perovskite PrCoO3 (Pnma): theory against experiment

Volume: calculated: DFT-PBE 11.23 Å³/atom; r2SCAN+U 11.01 Å³/atom; DFT-r2SCAN 10.89 Å³/atom | experiment: 10.89 Å³/atom (diffraction)
Density: calculated: r2SCAN+U 7.47 g/cm³; DFT-PBE 7.33 g/cm³; DFT-r2SCAN 7.56 g/cm³ | experiment: 7.575 g/cm³ (perovskite, from unit-cell volume)